NiRuSr (Imma); DFT (PBEsol); theoretical bandgap 0.00 eV
NiLaAs (I4₁md), in the unit cell of LaPtAs; r2SCAN meta-GGA (remark: without LO-TO splitting); highest-frequency Γ mode without LO–TO splitting 186 cm-1
AgCuCdGeSe4 (I-4); PBE0-1/3; volume per atom 24.7 Å3/atom
RhCaO₆Br (P312), in the unit cell of CaRhO₆I; HSE06 hybrid DFT; theoretical bandgap 1.66 eV
RhAuSn2 (P-3m1); DFT (PBEsol); room-temperature resistivity 11.5 uOhm cm
KTlSi (P-6m2); HSE06 hybrid DFT; density of electronic states g(E) within roughly 0.2 eV on either side of the Fermi level 0.057 states/eV per atom
PbCa₄Te₅ (I4/mmm), sheared by +3.6% between the [100] and [001] axes; r2SCAN meta-GGA (remark: without LO-TO splitting); highest-frequency Γ mode without LO–TO splitting 187 cm-1
Cs3AuBr2 (I4/mmm), on the lattice of Cs3AuI2; DFT (PBEsol); theoretical Eg^dir 2.868 eV
KBrI2 (P63/mmc); r2SCAN+D3(BJ); volume per atom 55.6 Å3/atom
GaAlFe₄Zr₄ (C2/m); rev-vdW-DF2 (remark: doubtful: it includes the strain energy of another functional's geometry); ΔEf -0.39 eV per atom
Al₂AsSb (R3m); r2SCANh; theoretical bandgap 1.31 eV
CaYCuAl (F-43m), on the lattice of CaYCuGa; HSEsol; density of electronic states g(E) within roughly 0.2 eV on either side of the Fermi level 0.466 states/eV per atom; average electron speed at the Fermi level 5.835 10⁵ m/s
kawazulite (Bi₂Te₂Se), -3% uniaxial strain parallel to [1-100]; r2SCAN+D3(BJ); theoretical bandgap 0.60 eV; vs experimental value: unstrained Bi2Te2Se (R-3m): band gap = 0.3 eV
Mo₃ZrCN₃ (P3m1); AM05 (remark: doubtful: it includes the strain energy of another functional's geometry); ΔEf -0.64 eV per atom
AuCuPt₂ (I4/mmm); optB86b-vdW; theoretical bandgap 0.00 eV
Sn₃SiGe₄ (Cm), under 1.5 GPa pressure; r2SCAN meta-GGA; volume per atom 26.3 Å3/atom
Ag₂IrMg₆ (P-3m1), in the unit cell of Mg₆IrRh₂; DFT (PBEsol); density of electronic states g(E) within roughly 0.2 eV on either side of the Fermi level 0.346 states/eV per atom
TiIrGe (P-6m2), +1.5% uniaxial strain along [0001], other dimensions held; v2-sregTM; density of electronic states g(E) within roughly 0.2 eV on either side of the Fermi level 0.732 states/eV per atom; average electron speed at the Fermi level 3.840 10⁵ m/s
solid hydrogen peroxide (HO) (P4₁2₁2), under 6 GPa pressure; rVV10; lowest zone-center optical phonon frequency (negative if imaginary) 126.6 cm-1
wurtzite MgTe (P6₃mc), -3% [11-20] uniaxial strain, lateral dimensions fixed; DFT (PBEsol); lowest zone-center optical phonon frequency (negative if imaginary) 32.01 cm-1; average electronic part of the relative permittivity 5.620; directionally averaged long-wavelength refractive index 2.371
Al₃CuNbTi (R3m); DFT (PBEsol); ΔEf -0.39 eV per atom
AgIn₃La₂S₈ (Imm2); DFT (PBEsol); max. Γ phonon freq. (computed cell) 325.1 cm-1; alloy formation enthalpy from the F-43m parent compounds La₅AgS₈ and In₅AgS₈ 63.49 meV per atom
ZrO2 (P42/nmc); HSE06 hybrid DFT; theoretical Eg^dir 5.757 eV; vs experimental value: ZrO2 (tetragonal, P42/nmc): smallest direct gap = 5.87 eV (film, nanostructure, 5 nm layers in Al2O3 nanolaminate, Al2O3 absorption subtracted, optical transmission and reflection)
Al₃Ga₂InSb₆ (P3m1), +2% (11-20) biaxial strain; PET-MAD-S 1.6+D3(BJ) (machine-learned potential); strain energy 7.114 meV per atom; mean biaxial stress (tension positive) 1.905 GPa
monoclinic Cu2SiS3 (Cc), +2.4% uniaxial strain along [001]; DFT (PBEsol); lowest zone-center optical phonon frequency (negative if imaginary) 71.58 cm-1
TaMoNb4W6 (I4/mmm); HSE06 hybrid DFT; density of electronic states g(E) within roughly 0.4 eV on either side of the Fermi level 0.488 states/eV per atom; Voigt–Reuss–Hill shear modulus 84.42 GPa; isotropic Young's modulus in the Voigt–Reuss–Hill (VRH) scheme 228.8 GPa; max. Γ phonon freq. (computed cell) 258.9 cm-1; alloy formation enthalpy from the P4/mmm parent compounds TaNb₂W₃ and MoNb₂W₃ 0.664 meV per atom; Hill-averaged Poisson ratio 0.355
Ag₂Pd₄La (I4/mmm); DFT (PBEsol); lowest zone-center optical phonon frequency (negative if imaginary) 63.58 cm-1; e-ph resistivity at 300 K (I ∥ ab) 17.93 uOhm cm; phonon-limited resistivity along the c axis at 300 K 18.96 uOhm cm; λ 0.220; conduction-electron mean free path at 300 K 11.39 nm
gamma-Ni₂SiO₄, +1.6% (110) biaxial strain; SevenNet-0 (machine-learned potential); volume per atom 9.8 Å3/atom; vs experimental value: unstrained Ni2SiO4 (Fd-3m): volume = 9.30 Å³/atom (296 K, diffraction)
AgBSe₂ (Cc), under 4 GPa pressure; HSE06 hybrid DFT; lowest zone-center optical phonon frequency (negative if imaginary) 32.95 cm-1
AlB₂N₃ (Imm2), under 8 GPa pressure; r2SCAN meta-GGA; unit-cell edge length a 2.699 Å; cell length b 8.114 Å; c-axis length 3.884 Å; density 3.539 g/cm3; mean distance to the closest neighbouring atom 1.603 Å; d_min(B–first shell) 1.560 Å
AuCuIn2Se4 (I-4); r2SCAN+D3(BJ); volume per atom 25.6 Å3/atom
Cu₆Rh₃Ag (Pm); DFT (PBEsol); volume per atom 12.7 Å3/atom